First-principles data

PdLiKCl<sub>6</sub>(11-20) [P312, #149], 9.4 Å film / HISS / E<sub>vac</sub> − E<sub>VBM</sub>: 8.21 eV
CSiO<sub>4</sub> [P2<sub>1</sub>, #4], Al<sub>C</sub> center, 1 in 4 / DFT-r2SCAN / cell length a: 4.612 Å / b-axis lattice constant: 4.645 Å / lattice constant c: 6.322 Å / average distance from the dopant site to its 4 nearest neighbors: 1.740 Å / atomic volume change ΔΩ/Ω<sub>0</sub>: 14.66 %
Zn<sub>7</sub>AuPt<sub>2</sub>(11-20) [P3m1, #156], 4.3 Å film / DFT-r2SCAN (remark: doubtful) / N(E) within ~0.2 eV of E<sub>F</sub>: 0.330 states/eV per atom
Ni<sub>4</sub>W [C2/m, #12] / PET-OMat-S (machine-learned potential) (remark: doubtful) / mean atomic volume: 12.2 Å³/atom [measured: Ni4W (I4/m): volume = 11.67 Å³/atom (diffraction)]